When β-Ge₃N₄ (space group P6₃/m) is calculated with RPBE, the average volume per atom is 13 Å³ per atom. When hexagonal Ce₃Al is calculated with vdW-DF-cx, the average volume per atom is 24 Å³ per atom. When it is measured, the volume is 29.27 Å³/atom (diffraction).